Computed values

K6 Po2 Te1 (P4/nmm, #129) by r2SCAN+rVV10 => volume 46.5 Å³ per atom
O4 Pt1 Zn2 (Imma, #74) by PBE => volume 11.6 Å³ per atom
GdCu2In (Fm-3m) by PBE => volume 18.8 Å³ per atom [expt.: volume = 18.31 Å³/atom (diffraction)]
CsH2PO4 (CDP) (Fdd2, #43) by r²SCAN => volume 14.8 Å³ per atom [expt.: CsH2PO4 (P21/m): volume = 14.67 Å³/atom (diffraction)]
Be2 Mg1 P2 (P-3m1, #164) by r2SCANh => volume 14.2 Å³ per atom
Mn4PN5 (C2) by r²SCAN => volume 10.8 Å³ per atom
Ag1 C2 Rb1 (P4/mmm, #123) by r²SCAN => volume 26.8 Å³ per atom
Be1 Eu2 Ni1 Si2 (P-6m2, #187) by r²SCAN => volume 19.8 Å³ per atom
F6 N1 S2 Sb1 (C2/m, #12) by r2SCAN+D4 => volume 17.5 Å³ per atom
F2 H2 Mg1 O4 S1 (P2_1/m, #11) by r2SCAN+rVV10 => volume 11.3 Å³ per atom
F6 Hg1 K1 Tl1 (P-6, #174) by r²SCAN => volume 13.3 Å³ per atom
Cl1 Ga1 Te1 (P3m1, #156) by r2SCAN+rVV10 => volume 30.6 Å³ per atom [expt.: Cl1 Ga1 Te1 (Pnnm): volume = 28.80 Å³/atom (diffraction)]